Calculated properties

Compound & Space group & Case & Functional & V/N [Å3/atom] & lab value \\
\hline
ideal beta-cristobalite silicon dioxide & - & - & DFT (PBEsol) & 17 & volume = 15.04 Å³/atom (diffraction) \\
monoclinic Sb4SSeTe4 & C2/m & - & PBE+D3(BJ) & 29 & - \\
Nb & Im-3m & - & DFT (PBE) & 18 & volume = 18.56 Å³/atom (diffraction) \\
rhombohedral copper niobium oxide (CuNbO3) & R3c & - & DFT (PBEsol) & 11 & CuNbO3 (C2/m): volume = 13.54 Å³/atom (diffraction) \\
rhombohedral lithium manganese gallium oxide (Li2Mn3GaO8) & R-3m & at 8 GPa & DFT (PBEsol) & 9 & - \\
orthorhombic tungsten chromium oxide (W2CrO9) & Cmmm & - & DFT (PBEsol) & 14 & - \\
WRu3O8 & C2/m & - & PET-OMAD-S (machine-learned potential) & 11 & - \\
hcp elemental silver & - & - & EAM (force field) & 17 & volume = 17.81 Å³/atom (diffraction) \\
orthorhombic GeSiO4 & Cmmm & - & DFT (PBE) & 9 & - \\
trigonal Ga2NP & P3m1 & - & r2SCAN meta-GGA & 16 & - \\
monoclinic cadmium zinc telluride (Cd5ZnTe6) & C2/m & - & r2SCAN meta-GGA & 29 & - \\
B1 lithium chloride & - & (001) biaxial strain, ε = -2% & DFT (PBEsol) & 16 & unstrained LiCl (Fm-3m): volume = 17.00 Å³/atom (diffraction) \\